Computed values

We ran r2SCAN+rVV10 on MgCa₂N (space group R3̄m, #166) and found that its formation energy from the elements is -0.7 eV/atom. When GaZnMg (space group P6̄m2, #187) is calculated with r²SCAN, the total magnetic moment per atom is 0.0 Bohr magnetons per atom. When AlThH (space group Cmcm, #63) (wavelength: 633, thickness: 10) is calculated with r2SCAN+rVV10, for the best-conducting or the mean polarisation, the lowest plasmon excitation energy (polarization-averaged or polarized along the best-conducting direction) is 15.04 eV. We ran r²SCAN on Zr₃CaAs₄ (space group Pm3̄m, #221) and found that its calculated density is 6.00 g/cm³, its decomposition energy ΔEd (compound minus competing phases) is 74 meV atom⁻¹, its cohesive energy of the solid is 5.12 eV/atom and its density of states at the Fermi energy is 0.38 per eV per atom. We ran r²SCAN on BeLiSb (space group P6₃mc, #186) and found that its calculated bandgap energy is 1.1 eV. We ran r²SCAN on elpasolite LuNaRb₂F₆ and found that its calculated min. direct gap is 6.46 eV. We ran the Bethe-Salpeter equation (on r2SCAN's bands) on ZrP₂S₆ (space group P4₂/m, #84) and found that its S1 exciton binding energy (BSE) is 0.314 eV, its E(first bright exciton) − E(S1) is 0.000 meV and its energy of the lowest singlet exciton relative to the lowest triplet is 96.3 meV. We ran GGA-PBEsol on Cu₂BiYS₄ (space group P3m1, #156) and found that its formation energy from the elements is -0.9 eV/atom. We ran r²SCAN on NaAsS₂ (space group Pm, #6) and found that its high-frequency dielectric constant ε∞ (r2SCAN) is 8.31. We ran phonons alone in r2SCAN, at 300 K on Sn₂Ni₃Li (space group P6/mmm, #191) and found that its r2SCAN electron mean free path at 300 K is 14.9 nm. We ran r2SCAN+rVV10 on Pb3SnSe3I2 (space group R3m) and found that its calculated density is 6.96 g/cm³, its decomposition energy ΔEd (compound minus competing phases) is 25 meV atom⁻¹ and its cohesive energy of the solid is 3.27 eV/atom. We ran DD-RSH-CAM with spin-orbit coupling on Ti₃La₄O₁₂ (space group R3̄, #148) and found that its calculated bandgap energy is 5.5 eV. Experimentally, it has a band gap of 3.95 eV (powder, diffuse reflectance onset). When NbThB₄ (space group P6/mmm, #191) is calculated with the learned potential PET-MAD, at its own relaxed structure and not DFT's, the volume V after geometry optimisation with a machine-learned force field is 11.06 A^3/atom, the ML-potential energy of formation for structures optimised with the same potential is -0.688 eV/atom and the MLIP energy above competing phases (MLIP-relaxed structures) is 10 meV atom⁻¹. We ran r2SCAN, of the electrons alone, at long wavelengths on Na₂O (space group Fm3̄m, #225) and found that its RI is 1.688 and its birefringence is 0.000. We ran r²SCAN on ordered Mg₀.₅Zn₀.₅TiO₃ (space group R3, #146) and found that its volume is 10 A^3/atom. When Mg₆Ca₂SrN₆ (space group P3̄m1, #164) is calculated with r²SCAN, the calculated density is 3.27 g/cm³, the decomposition energy ΔEd (compound minus competing phases) is 2 meV atom⁻¹ and the cohesive energy of the solid is 3.94 eV/atom. When Na₂O₂ (space group P6/m, #175) is calculated with HSE, the calculated min. direct gap is 2.88 eV. When SrTiB₂O₆ (space group R3̄, #148) is calculated with HSE (remark: without LO-TO splitting), the top zone-centre optical mode is 1250 1/cm. We ran r²SCAN on ZrNaS₂ (space group P3̄m1, #164) and found that its calculated density is 3.69 g/cm³, its decomposition energy ΔEd (compound minus competing phases) is 29 meV atom⁻¹, its cohesive energy of the solid is 4.89 eV/atom and its density of states at the Fermi energy is 0.39 per eV per atom. We ran r²SCAN on Ra2IrH4 (space group I4/mmm) and found that its r2SCAN electron-phonon resistivity at 300 K in the lowest-resistivity direction is 11.65 μΩ-cm, its r2SCAN electrical resistivity anisotropy ratio (max/min) is 7.17, its phonon contribution to the resistivity at 77 K (Ziman formula, r2SCAN meta-GGA) is 3.27 μΩ-cm, its phonon-limited (1/ρ)(dρ/dT) at T = 300 K from r2SCAN is 0.383 % per K, its τ_Drude (300 K, r2SCAN) is 30.0 fs and its r2SCAN plasma frequency is 3.16 eV. When Ta₂InTbO₈ (space group P2, #3) is calculated with HSE (remark: 4f levels left out), the calculated min. direct gap is 5.29 eV. When Al₄Sr₃Si₂ (space group P3̄m1, #164) is calculated with r²SCAN, the formation energy from the elements is -0.4 eV/atom. We ran GGA-PBEsol on La2MgSi2 (space group P4/mbm) and found that its formation energy from the elements is -0.7 eV/atom. When MgGa2S4 (space group I-4) is calculated with HSE, the calculated min. direct gap is 3.91 eV. We ran r2SCAN+rVV10 on AgLuTe₂ (space group R3̄m, #166) and found that its ε(0) is 24. When ScTeCl (space group C2/m, #12) is calculated with r2SCAN+rVV10, the total magnetic moment per atom is 0.0 Bohr magnetons per atom. When hexagonal VBaSe₃ is calculated with r²SCAN, the formation energy from the elements is -1.5 eV/atom. We ran r²SCAN on Ag₃SeO₄Cl (space group P4̄3m, #215) and found that its calculated density is 5.64 g/cm³, its decomposition energy ΔEd (compound minus competing phases) is 34 meV atom⁻¹ and its cohesive energy of the solid is 3.17 eV/atom. We ran HSE on TeO₂ (space group P2₁2₁2₁, #19) and found that its calculated bandgap energy is 4.3 eV. Measurements on TeO2 (α, P41212) find an optical gap of 3.75 eV. We ran r²SCAN on SrTh(O2)3 (space group Pm-3) and found that its formation energy from the elements is -2.3 eV/atom. We ran r²SCAN on NbLi₂S₃ (space group P1̄, #2) and found that its formation energy from the elements is -1.4 eV/atom. We ran linear response in PBEsol on CuLiAs (space group F4̄3m, #216) and found that its electron-phonon mass enhancement parameter λ is 0.39.